Formula, Space group, Functional, Result, observed
CsSbSe2, "P21/c, #14", optB86b-vdW, heat of formation -0.74 eV per atom, -
Tl, P63/mmc, BEEF-vdW, cell volume per atom 33.3 Å^3/atom, "volume = 28.57 Å³/atom (297 K, diffraction)"
GeLi2PbS4, "I-42m, #121", r2SCAN+D3, calculated electronic band gap 2.64 eV, "optical gap = 2.41 eV (reported as an indirect gap, at an unstated temperature)"
thorium oxytelluride, "P4/nmm, #129", PBE, cell volume per atom 22.0 Å^3/atom, "volume = 21.27 Å³/atom (100 K, diffraction)"
pyrochlore yttrium dititanate, -, PBE+D3, cell volume per atom 11.7 Å^3/atom, "volume = 11.70 Å³/atom (293 K, diffraction)"
C49 zirconium disilicide, -, r2SCAN+D3, lattice parameter a 3.669 Å; b lattice parameter 14.742 Å; c-axis length 3.651 Å, "a = 3.706, b = 14.735, c = 3.672 Å (diffraction, on the paper's own axes)"
diopside (calcium magnesium metasilicate), -, r2SCAN+rVV10, cell volume per atom 10.9 Å^3/atom, "volume = 10.93 Å³/atom (10 K, diffraction)"
Zr3Al, Pm-3m, r2SCAN0, shear modulus of a randomly oriented polycrystal 62.9 GPa; isotropic modulus of elasticity E 157 GPa; isotropic Poisson ratio ν 0.252; elastic stiffness constant C11 170 GPa; elastic stiffness constant C12 73.2 GPa; elastic stiffness constant C13 73.2 GPa, Young's modulus = 135 GPa (L1_2)